Simulation summary

FeB-type lanthanum monosilicide was studied in revPBE, where its cell volume per atom equals 26.1 Å^3/atom. When it is measured, the volume is 25.16 Å³/atom (diffraction).
Within HSE06, corrected for spin-orbit coupling, zero-dimensional perovskite tetracesium lead hexabromide is found to have a formation energy per atom of -1.69 eV atom⁻¹.
Au₂Ti in I4/mmm, #139 was studied in LDA, where its formation energy per atom equals -0.51 eV atom⁻¹.
CdSiO3 in P21/c was studied in vdW-DF2, where its cell volume per atom equals 13.7 Å^3/atom. When it is measured, the volume is 12.62 Å³/atom (293 K, diffraction).